## zinc-blende ScN in F-43m, No. 216
r²SCAN+rVV10 results
atomic volume: 14 Å3/atom
lab value: ScN (Fm-3m): volume = 11.39 Å³/atom (diffraction)